## ordered scheelite-type Mo$_{2}$FeBi$_{3}$O$_{12}$
DFT-r2SCAN results
E$_{form}$: -1.78 eV atom⁻¹

## ZnNa$_{2}$Ge$_{2}$S$_{6}$ [No. 9]
DFT-PBE results
remark: it relaxed far from the starting structure
E$_{form}$: -0.72 eV atom⁻¹

## ottemannite Sn$_{2}$S$_{3}$ [No. 62]
OFR2 results
E$_{form}$: -0.47 eV atom⁻¹
measured: formation enthalpy -254.5 kJ/mol, or -0.5275 eV/atom (powder, 298 K, Knudsen effusion mass loss)

## RbPSe6 [Pca21]
PBE0 results
E$_{form}$: -0.40 eV atom⁻¹

## SnSr$_{2}$S$_{3}$F$_{2}$ [No. 62]
r2SCAN+rVV10, corrected for spin-orbit coupling results
E$_{form}$: -2.47 eV atom⁻¹

## calcite-type GaBO$_{3}$
revTPSS results
E$_{form}$: -2.15 eV atom⁻¹

## Pb$_{4}$B$_{2}$O$_{10}$S [No. 14]
r2SCAN+D3 results
E$_{form}$: -1.83 eV atom⁻¹

## TlPbI$_{3}$ (thallium lead iodide) [No. 63]
r2SCAN, corrected for spin-orbit coupling results
E$_{form}$: -0.68 eV atom⁻¹